According to DFT (r2SCAN), Rb3MnH5 [I4/mcm] (remark: not the ground state) has a largest spin moment on one atom of 3.680 μB.

According to DFT (r2SCAN), FeSr2BaO5 (010) [Immm, No. 71] (5.8 Å thin film) (remark: doubtful) has a largest spin moment on one atom of 2.997 μB.

At the DFT-LDA level, the neutral zinc vacancy (VZn) in InBiZnS4 [Imma, No. 74] (28-atom supercell) shows a largest spin moment on one atom of 0.000 μB.

At the HSEsol level, InRuO4 (001) [P2/c, No. 13] (7.8 Å thin film) (remark: not the ground state) shows a largest spin moment on one atom of 1.692 μB.

According to Hartree-Fock, orthorhombic CuGeO3 [Pmma, No. 51] (remark: not the ground state) has a largest spin moment on one atom of 0.932 μB.

At the DFT (PBEsol) level, a neutral antimony-on-tellurium antisite defect (SbTe) (4-fold site) in a sheet of Sb2Te5 (35-atom supercell) shows a largest spin moment on one atom of 0.099 μB.

According to DFT (r2SCAN), the neutral yttrium vacancy (VY) in ordered Cs0.5Rb0.5YSe2 [P-6m2, No. 187] (32-atom supercell) has a largest spin moment on one atom of 0.468 μB.

At the PBEsol+SOC level, MnAgO2 (100) [C2/m, No. 12] (10.7 Å thin film) (remark: not the ground state) shows a largest spin moment on one atom of 3.627 μB and a largest orbital moment on one atom, in size of 0.005 μB.

According to rVV10, ordered CoTeCl0.5Br0.5 [Pmm2, No. 25] has a largest spin moment on one atom of 0.101 μB.

At the PBEsol+U level, Co4B6O13 [I-43m, No. 217] (remark: not the ground state) shows a largest spin moment on one atom of 2.771 μB.

According to DFT (r2SCAN), the (100) surface of NdZnAsO [P4/nmm] (4.0 Å film) has a largest spin moment on one atom of 2.713 μB.

According to DFT (PBEsol), AlFeLa2O6 (100) [I4/m, No. 87] (5.4 Å thin film) (remark: not the ground state; doubtful: the result may have an error that comes from the set-up or the analysis) has a largest spin moment on one atom of 3.638 μB.

At the BEEF-vdW level, the (001) surface of Cs4RuO4 [I4/m] (5.9 Å film) (remark: not the ground state) shows a largest spin moment on one atom of 1.300 μB.

According to DFT (r2SCAN), Al4VO7 [Cmcm, No. 63] has a largest spin moment on one atom of 2.405 μB.

According to GAM, Ca2NiN2 [I4/mmm] has a largest spin moment on one atom of 0.941 μB.

At the r2SCAN+rVV10 level, MnY2Se4 [I41/amd, No. 141] shows a largest spin moment on one atom of 4.478 μB.

According to DFT (r2SCAN), CoSb2O6 [P-31m, No. 162] (remark: not the ground state) has a largest spin moment on one atom of 2.738 μB. Experiment gives CoSb2O6 (P42/mnm) an ordered moment of 3.3 μB (powder, for Co, neutron diffraction).

According to r2SCAN+rVV10, CaV2O5 [Pmmn] (remark: not the ground state) has a largest spin moment on one atom of 0.778 μB.

According to DFT (r2SCAN), NiMg4O5 [C2/m, No. 12] has a largest spin moment on one atom of 1.665 μB.

According to hybrid DFT (HSE06), the neutral titanium vacancy (VTi) in Ti2FeO5 [P-1, No. 2] (32-atom supercell) has a largest spin moment on one atom of 4.100 μB.

According to B1WC, a lead-on-bismuth substitution (PbBi) in trirutile-type Bi2MgO6 (dopant: Pb, 6.25%) has a largest spin moment on one atom of 0.019 μB.

According to hybrid DFT (HSE06), the (001) surface of TiTaO4 [P2/c] (5.0 Å film) has a largest spin moment on one atom of 0.398 μB.

At the hybrid DFT (HSE06) level, GaCo2Ta (110) [Fm-3m, No. 225] (6.2 Å thin film) (remark: doubtful) shows a largest spin moment on one atom of 1.594 μB.

According to vdW-DF2, TlCrO2Cl2 [Pmm2] has a largest spin moment on one atom of 2.774 μB.